- Pb₄Bi₄Se₅Te₅ in Pm, (001)-plane biaxial strain: +0.8%: r2SCAN+rVV10 d_max from Bi to its first coordination shell 3.295 Å, strain along the (001) plane normal -0.912 %
- La₄Zn₂In in R-3m: r2SCAN meta-GGA atomic volume 30 Å^3/atom
- RuIn₂ in I4/mcm, lattice parameters set to RuSn₂ values: r2SCAN meta-GGA elastic constant C33 167.6 GPa, elastic constant C44 70.79 GPa, VRH Poisson's ratio 0.152, polycrystalline longitudinal sound velocity 4.155 km/s, polycrystalline shear wave velocity 2.662 km/s, Debye temperature ΘD from the average sound velocity 323.1 K
- B₆NP₅ in Pmm2, (001)-plane biaxial strain: -1.5%: r2SCAN meta-GGA hole effective mass (harmonic mean over directions) 0.276 m₀, median optical transition energy 6.751 eV, strain energy per atom 6.885 meV atom⁻¹, average in-plane stress (σxx + σyy)/2 (tensile > 0) -6.846 GPa
- Ag₄Hg₂SiGeSe₄Te₄ in C2: M06-2X calculated Eg 3.5 eV
- cyclooctasulfur monoxide (S₈O) in Pca2₁, under an applied pressure of 2 GPa: rev-vdW-DF2 average electron effective mass 2.34 m₀
- ReW₃S₇Te in P3m1: PET-OMat-S (machine-learned potential) (remark: doubtful: it includes the strain energy of another functional's geometry) ΔHf -0.6 eV atom⁻¹
- CClN in I4mm, under an applied pressure of 3 GPa: BLYP+D3 atomic volume 19 Å^3/atom [experiment: CClN (Pmmn) at ambient pressure: volume = 21.63 Å³/atom (diffraction)]
- NbWGe₂Si₂ in C2/m, +1.6% biaxial (001) strain at constant perpendicular cell length: revTPSS density of states within about 0.2 eV of the Fermi energy 0.262 states/eV per atom
- Cs₂NiF₅ in P4/mmm: rMS-RPBEl total magnetic moment per atom 0.0 μ_B/atom
- RbTiPO₅ in Pna2₁, under an applied pressure of 5 GPa: TASK (remark: doubtful) average electron effective mass 2.24 m₀
- URhIn in P-62m: DFT (PBEsol) density 12.59 g cm⁻³, ⟨dNN⟩ 2.797 Å, length of lattice vector a 7.117 Å, unit-cell edge length c 4.112 Å, average nearest-neighbor distance at the 4-coordinate In site 2.719 Å
- Li₂TeCl₆ in P-31m, +4.5% strain along [1-100], no Poisson relaxation: DSH calculated Eg 4.5 eV
- Sc₄IrAg₂Zn in R-3m: DFT (PBEsol) atomic volume 18 Å^3/atom
- carborundum (SiC) in P3m1, (11-20)-plane biaxial strain: +2%: evGW0@r2SCAN calculated smallest valence-to-conduction band gap at the same k-point 3.899 eV [experiment: unstrained SiC (cubic, F-43m): smallest direct gap = 6.0 eV (300 K)]
- NiCu₄ in P4₂/m, under an applied pressure of 8 GPa: r2SCAN meta-GGA atomic volume 11 Å^3/atom
- Ir4Bi4TeS3 in R3: HSE06 hybrid DFT calculated Eg 1.0 eV
- PbHg2Te3 in P-3m1: BLYP ΔHf -0.3 eV atom⁻¹
- SrMg2Te3 in P-3m1: r2SCAN meta-GGA average electron effective mass 0.29 m₀
- DyCu₂Sn₂ in I4/mmm: DFT (PBEsol) (remark: doubtful) ΔHf -0.4 eV atom⁻¹
- W₃ZrS₆Te₂ in Imm2: r2SCAN+D3(BJ) density 7.208 g cm⁻³, ⟨dNN⟩ 2.477 Å, length of lattice vector a 3.338 Å, b-axis lattice constant 25.92 Å, unit-cell edge length c 5.807 Å, average nearest-neighbor distance at the 6-coordinate Zr site 2.539 Å
- Cu2ZnSiSe4 in Pmn21: r2SCAN meta-GGA d_max from Zn to its first coordination shell 2.496 Å
- Cs₂NaVI₆ in P-3m1: DFT (PBEsol) compression modulus 9 GPa
- SrPb2Te3 in Immm, on the lattice of SrSn2Te3: DFT (PBEsol) Debye temperature ΘD from the average sound velocity 187.2 K
- LuNi₄Cu₃O₁₂ in Im-3: SevenNet-0 (machine-learned potential) modulus of rigidity (Hill average) 34.74 GPa, VRH Young's modulus 95.36 GPa, elastic constant C11 175.5 GPa, elastic constant C12 99.21 GPa, elastic constant C44 32.63 GPa, VRH Poisson's ratio 0.372
- VCr₇ in I4/mmm, under an applied pressure of 6 GPa: DFT (PBEsol) elastic constant C33 557.0 GPa, elastic constant C44 103.0 GPa, VRH Poisson's ratio 0.305, polycrystalline longitudinal sound velocity 7.816 km/s, polycrystalline shear wave velocity 4.138 km/s, Debye temperature ΘD from the average sound velocity 617.4 K
- MoPt₃ in R-3m: HISS atomic volume 15 Å^3/atom
- BiVSe₄ in C2/m: r2SCAN+D3(BJ) ΔHf -0.5 eV atom⁻¹
- LiScHf₂O₆ in R3: SevenNet-0+D3(BJ) (machine-learned potential) atomic volume 12 Å^3/atom
- C₄H₇BrClNS₂ in Cc: r2SCAN meta-GGA atomic volume 14 Å^3/atom
- Ru₇Ga₃ in C2/m: DFT (PBEsol) Debye temperature ΘD from the average sound velocity 373.5 K
- MgCd₅S₃Te₃ in P3m1: HSE06 hybrid DFT calculated Eg 1.0 eV